Simulation summary

Pt<sub>4</sub>Cu<sub>3</sub>(100) slab (I4/mmm), 6.8 Å thin film by TM -> work function 4.9 eV
Sr<sub>2</sub>BaBN<sub>3</sub> (P4/mmm) by MN15 -> median energy of the optical transitions 8.276 eV
Ga<sub>2</sub>SnTe(110) slab (I-42d), 6.5 Å thin film by HSE -> ionization energy 4.7 eV
InGa5PAs5 (P2), Be substituting for Ga (site 2 of 3), 1 in 10 by r²SCAN -> lattice constant a 5.647 Å, lattice constant b 5.652 Å, lattice constant c 8.955 Å, mean distance from the doped site to its 4 nearest neighbours 2.282 Å, change in volume per atom -2.382 %
Sn<sub>4</sub>Pb<sub>3</sub>GeSe<sub>2</sub>Te<sub>6</sub> (Pm) by GGA-PBEsol -> density 7.189 g/cm³, mean distance to the nearest neighbour 2.993 Å, lattice constant a 7.694 Å, lattice constant b 4.389 Å, lattice constant c 14.56 Å, β of the conventional cell 100.4 °
SrLa4Pt4 (I4/m), (100) surface, 19.1 Å film by SevenNet-l3i5 (machine-learned potential) -> surface energy 0.4 J/m2
Ba<sub>2</sub>CdB<sub>2</sub>O<sub>6</sub>(100) slab (C2/m), 8.5 Å thin film by GGA-PBEsol -> computed smallest direct gap 2.673 eV
ilmenite-type MgGeO<sub>3</sub> (R-3) by HSE -> computed widest gap near the Fermi level 5.925 eV, computed gap between filled and empty levels 5.925 eV; vs experimental value: MgGeO3 (Pbca): optical gap 5.68 eV (polycrystal, 295 K, diffuse reflectance)